Simulation summary

Task: estimate the DFT (LDA) result for the Nb-Pt-Ga compound NbPtGa [F-43m].
Answer: G_Hill 74.66 GPa, Young's modulus (Voigt–Reuss–Hill average) 198.5 GPa, elastic stiffness coefficient c11 263.0 GPa, elastic stiffness coefficient c12 159.3 GPa and elastic stiffness coefficient c44 95.31 GPa

Task: estimate the DFT (PBEsol) result for hafnium zirconium indium carbide (Hf3ZrIn2C2) [P3m1].
Answer: min. optical phonon freq. at Γ (imag. as negative) 49.65 cm-1, phonon-limited in-plane resistivity ρab at 300 K 9.307 μΩ cm, ρph(300 K) along c 48.99 μΩ cm, EPC constant λ 0.160 and average distance an electron travels between collisions at 300 K 16.14 nm

Q: What does r2SCAN+SOC give for the Ti-Cu-Zn-Al compound TiCu4ZnAl2 [P4/mmm]?
A: The electronic density of states near the Fermi level (within about 0.2 eV) is 0.392 states/eV per atom.

Task: estimate the DFT (PBEsol) result for Ag2NiGeS4 [I-4].
Answer: E_f -0.24 eV atom⁻¹

Task: estimate the WC result for the Ta-Nb compound Ta6Nb [R-3].
Answer: electronic density of states near the Fermi level (within about 0.2 eV) 1.395 states/eV per atom

As measured, Zn2PN3 (Cmc21) has a band gap of 3.8 eV (powder, 295 K, diffuse reflectance).
Q: What does hybrid DFT (HSE06) give for wurtzite-derived Zn2PN3?
A: The calculated band gap is 4.19 eV.

Q: What does DFT (PBEsol) give for Na2AgAuTe2 [P-6m2]?
A: The min. optical phonon freq. at Γ (imag. as negative) is -25.19 cm-1.

Q: What does rVV10+SOC give for RaMgPH [P3m1] (+1% biaxial strain in the (0001) plane)?
A: The min. optical phonon freq. at Γ (imag. as negative) is 118.1 cm-1.

Task: estimate the Stillinger-Weber (force field) result for Cd2ZnSeTe2 [Cmc21].
Answer: G_Hill 25.00 GPa, Young's modulus (Voigt–Reuss–Hill average) 64.85 GPa, Poisson's ratio (Voigt–Reuss–Hill average) 0.297, longitudinal sound velocity vl (polycrystalline) 3.866 km/s, transverse wave speed cT in a polycrystalline solid 2.078 km/s and Debye temperature from elastic wave velocities 222.7 K

Task: estimate the GAM result for Ti3SnC [Pm-3m].
Answer: Poisson's ratio (Voigt–Reuss–Hill average) 0.394, longitudinal sound velocity vl (polycrystalline) 5.696 km/s, transverse wave speed cT in a polycrystalline solid 2.380 km/s and Debye temperature from elastic wave velocities 324.4 K

Task: estimate the DFT (PBEsol) result for CrCu5 [Cmmm] (remark: not the ground state).
Answer: volume 11.8 A^3/atom

Q: What does hybrid DFT (HSE06) give for scandium silicide (Sc3Si) [P63/mmc]?
A: The min. optical phonon freq. at Γ (imag. as negative) is 81.62 cm-1.